formula	symmetry	system	lab value	functional	remark	top optical phonon [cm⁻¹]
WVO4	Pnc2	-	-	SevenNet-0 (machine-learned potential)	without LO-TO splitting	735
InTe	P6_3/mmc	-	-	r2SCAN+rVV10	without LO-TO splitting	207
AlBN2	P-4m2	+2% biaxial strain parallel to (110), zero out-of-plane strain	-	DFT (PBEsol)	without LO-TO splitting	907
1T-TiSe2	-	biaxially strained by -2% in the (0001) plane	-	r2SCAN+D3(BJ)	without LO-TO splitting	322
Cu3TeS3Cl	R3m	biaxially strained by +0.5% in the (11-20) plane	unstrained Cu3TeS3Cl (R3m): highest zone-centre phonon 359 cm⁻¹ (powder, Raman)	DFT (PBE)	without LO-TO splitting	331
SbInSe2Te	R3m	-	-	PET-OMAD-S+D3(BJ) (machine-learned potential)	without LO-TO splitting	192
ZnSnCSe	I2_12_12_1	-	-	PET-OMAD-S (machine-learned potential)	without LO-TO splitting	608
ordered Ga0.5Al0.5P0.5Sb0.5	P3m1	-	-	DFT (PBE)	without LO-TO splitting	364
HfNbN2	I4_1/amd	-	-	PET-OMAD-S (machine-learned potential)	without LO-TO splitting	563
2H graphite (C)	-	biaxially strained by -1% in the (0001) plane	unstrained C (graphite, P63/mmc): highest zone-centre phonon 1588 cm⁻¹ (E1u infrared-active mode, infrared spectroscopy)	GFN1-xTB (tight binding)	without LO-TO splitting	1569
ZrS2	P2_1/c	-	ZrS2 (1T trigonal (phase I), P-3m1): highest zone-centre phonon 332.7 cm⁻¹ (powder, Raman scattering)	PET-OMat-S (machine-learned potential)	without LO-TO splitting	381
TaWC	P3m1	-	-	DFT (PBEsol)	without LO-TO splitting	682
Sc2GaN3	P-3m1	-	-	SevenNet-0 (machine-learned potential)	without LO-TO splitting	648
MgSiO3	R3c	+1.5% uniaxial strain along [0001]	unstrained MgSiO3 (R-3): highest zone-centre phonon 802 cm⁻¹ (powder, 293 K, Raman spectroscopy)	DFT (PBE)	without LO-TO splitting	797
Zr2GeO6	P-3m1	-	-	rigid-ion Morse (force field)	without LO-TO splitting	756
CuAlTe2	P3m1	biaxially strained by -0.5% in the (0001) plane	-	DFT (PBEsol)	without LO-TO splitting	353
tetragonal SrTiO3	I4/mcm	-2.4% biaxial strain in the (001) plane	unstrained SrTiO3 (cubic perovskite, Pm-3m): highest zone-centre phonon 546 cm⁻¹ (earlier experimental reports)	DFT (PBE)	without LO-TO splitting	816
ordered AlAs0.5Sb0.5	R3m	+2% [11-20] uniaxial strain	-	r2SCAN meta-GGA	without LO-TO splitting	359
epsilon-CoSi	-	biaxially strained by +1% in the (001) plane	unstrained CoSi (P213): highest zone-centre phonon 420 cm⁻¹ (single crystal, infrared reflectivity)	GFN1-xTB (tight binding)	without LO-TO splitting	405
Cr3Fe3Ge2	P-6m2	-	-	MACE-MPA-0 (machine-learned potential)	without LO-TO splitting	247
Ba3HfZr2O9	P4/mmm	-	-	SevenNet-0+D3(BJ) (machine-learned potential)	without LO-TO splitting	735
CsCl-type RbI	Pm-3m	+1% biaxial strain in the (001) plane	RbI (Fm-3m): highest zone-centre phonon 76 cm⁻¹ (film, far-infrared transmission)	r2SCAN meta-GGA	without LO-TO splitting	61
Mg2GaVP4	I-4	+2% biaxial strain parallel to (100), zero out-of-plane strain	-	r2SCAN meta-GGA	without LO-TO splitting	400
Cu3TaSe4	P-43m	-	-	DFT (PBE)	without LO-TO splitting	266
GaInPSb	R3m	-1.6% uniaxial strain along [0001]	-	PET-MAD-S 1.6 (machine-learned potential)	without LO-TO splitting	339
δ′-NbN	P63/mmc	+1% biaxial strain in the (0001) plane, other dimensions held	-	DFT (PBE)	without LO-TO splitting	625
Rb2Sn2O5	P4/mmm	-	-	DFT (PBE)	without LO-TO splitting	652
ZrSiTe	P4/nmm	-2% [110] uniaxial strain	-	r2SCAN+rVV10	doubtful: it relaxed to a cell whose proportions differ from the given one's by over 8%; without LO-TO splitting	341
K5CsS6	Amm2	-	-	PET-OMAD-S (machine-learned potential)	without LO-TO splitting	474
ordered Sr0.5Ca0.5WS3	P4/mmm	-	-	PET-OMAD-S (machine-learned potential)	without LO-TO splitting	483
Bi2RuFeO6	R3	-	-	MACE-MPA-0 (machine-learned potential)	doubtful: the cell's symmetry or starting geometry may have kept it from a lower structure; without LO-TO splitting	394
PdCo5GeSi5	Pmm2	-	-	MACE-MPA-0 (machine-learned potential)	without LO-TO splitting	353